First-principles data

Calculations on the surface reaction Al(CH3)3I_ads + Cu_ads → Al(CH3)2I_ads + Cu(CH3)_ads on Al-terminated θ-CuAl2(001) with harmonic transition-state theory on r2SCAN+rVV10//rev-vdW-DF2 (remark: the same calculation in rev-vdW-DF2 missed its lab check on barriers; the surface itself rearranges; only an estimate, as no saddle converged) yield a log10 k_fwd (s⁻¹ per site, unit coverages) at 200 °C of 2.9, a log10 k_fwd (s⁻¹ per site, unit coverages) at 300 °C of 4.7 and a log10 k_fwd (s⁻¹ per site, unit coverages) at 400 °C of 6.0.
With DFT (r2SCAN), we obtain for a Ga atom (neighbours O at 1.82, 1.83 and 1.88 Å; H at 1.54 Å; nearest metal Ga at 2.95 Å; 1.54 Å from the defect) at an O vacancy holding one H (charge -1; as H on metal; the missing O was bonded to 1 In and 2 Ga; nearest metals Ga at 1.8 Å, Ga at 1.8 Å, In at 2.1 Å, Ga at 3.6 Å and Ga at 3.6 Å) in non-crystalline In–Ga–Zn oxide with [In]:[Ga]:[Zn] = 2:3:1 (remark: such values missed their lab check; a learned potential made the glass; it may ionize in a larger cell; metals trap two of the electrons, and in HSE06 such forms are almost never as stable as charge +1) a ⁷¹Ga C_Q of -15.6 MHz and a η (EFG) of 0.77.
Calculations on polar orthorhombic (Pca21) Hf0.5Zr0.5O2 with Sc on 6.25% of the cation sites and compensating vacancies on 1.56% of the O sites (clamped to the polar phase's (111) plane at -2% biaxial strain, in its own lowest orientation, one quasi-random Hf15Zr15Sc2O63 cell) with r2SCAN+rVV10 yield a mean Bader net atomic charge on scandium of 2.11 e, a mean Bader net atomic charge on hafnium of 2.72 e, a mean Bader net atomic charge on zirconium of 2.68 e and a mean Bader net atomic charge on oxygen of -1.35 e.
Calculations on a Zn atom (bonded to 5 O; 3.65 Å from the defect) at interstitial H (charge +1; as a hydroxyl; nearest metals Ga at 2.4 Å, In at 2.6 Å, Ga at 2.8 Å, Ga at 2.9 Å and Zn at 3.0 Å) in amorphous InGaZnO4 with DFT (r2SCAN) (remark: not checked against measurements; a learned potential made the glass; includes a lasting rearrangement of the glass; without the cell's charged background, about 0.2 eV higher per unit of positive charge; with the core hole its sign may differ) yield a Zn 1s binding energy shift without final-state effects, relative to the Zn average in the defect-free film of 0.12 eV and an initial-state ΔBE(Zn 1s) vs. the same atom without the defect of 0.09 eV.
Calculations on MoCl5 adsorbed on a full inhibitor layer of (3-aminopropyl)triethoxysilane (bound by APTES + H* → SiC7H18NO2* + C2H6O; 1.4 per nm²), less one molecule per cell, on amorphous SiO2 surface with an OH density of 4.1 nm⁻² (1.45 nm² surface unit cell, gas-phase pressure of 10 Pa) with transition-state theory on optB88-vdW//r2SCAN+rVV10 (remark: not checked against measurements; one patch of a glass that a learned potential made; the slab has a lower form; with estimated vibrations) yield a log10 θeq of the intact molecule at 400 °C, neglecting reactions of -2.4.
Calculations on L10 CuAu with DFT (PBEsol) (remark: the lattice has imaginary phonons at 295 K in one or more functionals) yield an a of 2.8138 Å and a lattice parameter c of 3.5899 Å. Experiment gives it a = 2.8, c = 3.67 Å (X-ray diffraction).
Calculations on a Ti-site vacancy (V_{Ti}) in TiSi2 [No. 70] (axes labelled so that c > b > a) with RPBE + defect scattering theory (remark: not checked against measurements) yield a direction-averaged residual resistivity per atomic percent in the dilute limit of 33.1 μΩ cm per at.%.
Calculations on the (011) face of IrSi [No. 62] (outer planes as cut: Ir2/Si2/Si2/Ir2 at depths of 0.0/0.8/1.9/2.7 Å, axes: 5.6 × 3.3 × 6.3 Å) with optB88-vdW//rev-vdW-DF2 (remark: not checked against measurements) yield a work function Φ of 4.96 eV. In the lab, IrSi (Pnma) shows a work function of 5.08 eV (photoemission in UHV).
With PBEsol + Landauer transport, we obtain for the Σ9 (114)[1-10] symmetric tilt grain boundary in rock-salt ZrN (remark: the same calculation in r2SCAN missed its lab check on pure metals' clean boundaries; its magnetic state is unsure) a resistance–area product (RA) of 2.54 fΩ m², an average probability of electron reflection of 73.5 % and an area-normalized Landauer conductance of 0.2894 ×10¹⁵ S/m².
With LC-ωPBE-D3(BJ)/SMD//B3LYP-D4, we obtain for Si(CH3)3–OSiH3 + F⁻(aq) (Si–O cleavage, low-k OSG cluster model) (3 additional explicit water molecules, 1 M etchant, associative mechanism) (remark: this method missed its lab check) an effective activation Gibbs energy at 25 °C (maximum rise above the lowest preceding minimum, reactants included) of 97.0 kJ mol⁻¹ and a log10(k_Eyring/s⁻¹) per bond at 25 °C with 1 mol/L etchant of -4.2.
With r2SCAN-D4/SMD//B3LYP-D4, we obtain for Si–H cleavage of Si(OH)3-H by F⁻ (in water) (3 additional explicit water molecules, 1 M etchant, associative mechanism) (remark: this method missed its lab check; the change with temperature is unreliable) a log10(k_Eyring/s⁻¹) per bond at 80 °C with 1 mol/L etchant of 2.9.
With DFT (r2SCAN), we obtain for Ni on Al's site in CuAl [C2/m] (the 2d Al site, cell with β = 125°) a relaxation volume V_rel calculated with a supercell of 240 lattice sites of -4.4 Å^3, a nearest defect atom–Cu distance of 2.41 Å and a Q_Bader(Ni), defect atom of -0.74 e.
Calculations on Si-H bond cleavage in SiH(SiH3)2-H (Si cluster model) by aqueous NH3 (direct reaction in 1 M etchant without forming an adduct, 3 extra explicit solvent waters) with DLPNO-CCSD(T)/CBS//B3LYP-D4 plus ωB97M-V/SMD solvation (remark: this method missed its lab check; no saddle was found, so a constrained structure stands in for it) yield a G(TS1) − G(separated reactants) for Si-N formation and Si-H cleavage at 25 °C of 178.3 kJ mol⁻¹.
With DFT (r2SCAN), we obtain for an In atom (bonded to 6 O; 3.97 Å from the defect) at an O vacancy holding one H (charge -1; as H on metal; the missing O was bonded to 1 In and 2 Ga; nearest metals Zn at 1.7 Å, In at 1.8 Å, In at 2.3 Å, In at 2.4 Å and Ga at 3.5 Å) in amorphous In-Ga-Zn oxide (In:Ga:Zn = 4:1:1) (remark: such values missed their lab check, which had only other elements; a learned potential made the glass; metals trap two of the electrons, and in HSE06 such forms are almost never as stable as charge +1) a C_Q (e²qQ/h) of ¹¹⁵In of -179 MHz and a η (EFG) of 0.88.
Calculations on TiCl4 on the rutile TiO2 (110) surface, bare (coverage 0.87 per nm², reacted: split into TiCl2 (on O) and 2 × Cl (on Ti), 2 Ti-Cl bonds opened) with r2SCAN+rVV10 (remark: not checked against measurements; depends on the slab's thickness; other products may be lower) yield a reactive adsorption energy from the gas (negative if exothermic) of -2.05 eV.
Calculations on the reaction iPr-dad* → CH3CH(CH2)NCHCHNCH(CH3)CH3* + H* on Ni-terminated δ-Ni2Si(100) (axes b < a < c) (iPr-dad: 1,4-diisopropyl-1,4-diazabutadiene) with RPBE//rev-vdW-DF2 yield an intrinsic activation energy of the surface step, from the adsorbed reactant of 1.18 eV and a transition-state energy relative to the gas-phase reactant of 0.83 eV.
Calculations on one adsorbed Zn atom on an Ni(111) substrate with RPBE (remark: the same calculation in r2SCAN+rVV10 missed its lab check on metal adatoms) yield an E_ads (vs. isolated atom, negative = bound) of -1.098 eV.
With PBEsol on rescaled r2SCAN geometries, we obtain for cleavage through a sheet of interstitial H in the (111) plane of Ge [Fd-3m] (14.31 H per nm² or 2 per primitive cell of the plane, neutral cell, cut between atomic planes 2.46 Å apart) (remark: not checked against measurements; the guests by themselves already part the crystal) a change in work of separation per H solute atom vs. the undoped crystal, without surface relaxation of -1.06 eV, a maximum traction under rigid separation (estimated at the r2SCAN peak-traction opening) of -0.03 GPa and an estimated change in peak cohesive stress (σ_max − σ_max,pure)/σ_max,pure at the r2SCAN peak-traction opening of -100.2 %.
With r2SCAN+rVV10, we obtain for polar orthorhombic (Pca21) HfO2 with Mg on 6.25% of the cation sites and compensating vacancies on 3.12% of the O sites (single-domain (111) epitaxial film at +2% in-plane biaxial strain, single Hf30Mg2O62 SQS, 1 ∥ long axis, 3 ∥ polarization defined relative to the fluorite phase) (remark: not checked against measurements) an elastic stiffness coefficient c11 (Voigt notation) of 302 GPa, an elastic stiffness coefficient c22 (Voigt notation) of 376 GPa, an elastic stiffness coefficient c33 (Voigt notation) of 387 GPa, an elastic stiffness coefficient c23 (Voigt notation) of 119 GPa, an elastic stiffness coefficient c13 (Voigt notation) of 85 GPa and an elastic stiffness coefficient c12 (Voigt notation) of 110 GPa.
With r2SCAN+rVV10//PBE0-D3(BJ), we obtain for the gas-phase reaction Al(N(CH3)2)2Br → Al(N(CH3)2)(CH3N)Br + CH3 (remark: not checked against measurements) an enthalpy of reaction at 298 K of 328.4 kJ mol⁻¹.
With ωB97M-V//ωB97X-D3(BJ), we obtain for the gas-phase dissociative electron attachment e⁻ + NHtBu → NtBu + H⁻ (parent molecule: tert-butylaminyl radical) (remark: not checked against measurements) a thermochemical threshold at 0 K of 2.88 eV.
With hybrid DFT (HSE06), we obtain for C on Al's site in alpha-Al2O3 [R-3c] (charge +3, spin 1, about C1 symmetry, nucleus: O with 4 Al at 1.88 to 2.05 Å, 2.41 Å from the atom with the most spin) a p-projected spin magnetization within the atom's PAW sphere of 0.176 electrons.
Calculations on the splitting of RuCl2(CO)2* into RuCl2(CO)* and CO* on the RuAl(100) surface with aluminum as the outermost layer with harmonic transition-state theory on optB88-vdW//rev-vdW-DF2 (remark: the same calculation in rev-vdW-DF2 missed its lab check on barriers) yield a log₁₀ of the forward rate constant kf (s⁻¹) at 200 °C of 0.9, a log₁₀ of the forward rate constant kf (s⁻¹) at 300 °C of 3.3, a log₁₀ of the forward rate constant kf (s⁻¹) at 400 °C of 4.9 and a log10(k_rev/s⁻¹) at 300 °C, per site at unit coverages of 8.1.
Calculations on gaseous AlF3(NCMe) (name: (acetonitrile)trifluoroaluminium) with B2GP-PLYP-D3(BJ)//ωB97X-D3(BJ) (remark: not checked against measurements) yield a vertical IP of 13.12 eV, an adiabatic ionisation potential (AIP) of 12.23 eV, an adiabatic EA of 0.88 eV and an anion VDE of 2.48 eV.
Calculations on H3PO4-induced Si–O bond scission in Si(CH3)(OH)2–OSi(OH)3 (low-k OSG cluster model) in water (microsolvated by 3 extra waters, 1 mol/L etchant, direct reaction without forming an adduct, not the most favorable path found) with ωB97M-V/SMD//B3LYP-D4 (remark: this method missed its lab check) yield an effective activation Gibbs energy at 25 °C (maximum rise above the lowest preceding minimum, reactants included) of 86.3 kJ mol⁻¹.
Calculations on a C atom (bonded to 3 H and N; one of 2 alike) of intact adsorbed HNMe2 on Ru(0001), with a quarter layer of O in hcp hollows (2×2) (coverage 0.99 per nm²) with r2SCAN ΔSCF on r2SCAN+rVV10 geometries (remark: not checked against measurements) yield a core-level C 1s binding-energy shift (relative to C bonded to 3 H and N in gaseous HNMe2, after adding the adsorbate-free surface's work function) of -0.74 eV, an initial-state part of the C 1s shift (relative to C bonded to 3 H and N in gaseous HNMe2, after adding the adsorbate-free surface's work function) of 1.53 eV and a final-state (screening) part of the C 1s shift (relative to C bonded to 3 H and N in gaseous HNMe2, after adding the adsorbate-free surface's work function) of -2.27 eV.
With DFT (PBEsol), we obtain for the step along [001] on the (110) surface of Mo [Im-3m] (unreconstructed, one layer high, from the vicinal (210) surface with terraces 6.6 Å wide, for the Mo atom with 10 neighbours within 3.25 Å) an atomic shift from the bulk-truncated position perpendicular to the vicinal plane (positive toward the vacuum) of -0.05 Å, an average bond length change relative to bulk of -1.8 % and a mean energy of the filled d states (EF set to zero) of -2.50 eV.
Calculations on the band of the wag of CH2 bonded to C and N (mixed with the umbrella of CH3 bonded to C; 3 modes per cell) at the reacting site after the step Hf(NEtMe)4 → Hf(NEtMe)3* + NEtMe* on bare Si(100), with buckled dimers (p(2×2)) (1.2 nm² cell) with rev-vdW-DF2 (remark: the product may have lower forms) yield a harmonic freq. (intensity-weighted avg.) of 1339 1/cm.
With ωB97M-V/SMD//B3LYP-D4 with 12 explicit outer waters plus a DLPNO-CCSD(T) correction found without them, we obtain for the reaction of [Sn(OH)6]²⁻ with C3H4O4 in water to give [Sn(C3H2O4)(OH)4]²⁻ plus 2 H2O (ligand, in any protonation state: malonate) (remark: not checked against measurements, and ωB97M-V/SMD's mean absolute error on binding constants is 1.8 log units) a log_10 K (25 °C) of 10.9.
Calculations on the etch step *ReF3 + *F → ReF4(g) (the Re is an adatom, and takes F from the terrace) on Re(0001) with 3.8 F/nm² on the terrace (1.05 nm^2 surface supercell) with r2SCAN+rVV10 (remark: not checked against measurements; the open-shell product is less sure) yield a net reaction energy after product desorption of 4.33 eV and an energy to desorb the gaseous product from its lowest-energy adsorbed form found of 4.13 eV.
Calculations on an O atom (bonded to 2 In and 1 Ga at 1.82 to 2.23 Å) in amorphous In-Ga-Zn oxide (In:Ga:Zn = 1:3:2) (defect-free, quenched sample 3) with LAK on r2SCAN geometries (remark: such values missed their lab check; a learned potential made the glass) yield a ¹⁷O C_Q of 3.74 MHz.
Calculations on H in-diffusion at Si-terminated tetragonal MoSi2(112) (most weakly bound atom of a 9.7 atoms/nm² H adlayer (8 per cell), the rest remaining adsorbed, from its most stable subsurface site within 2.15 Å of the surface to its most stable site at a depth of 2.15–4.3 Å) with RPBE on rescaled rev-vdW-DF2 geometries (remark: not checked against measurements) yield an overall activation energy (no ZPE) of 0.33 eV.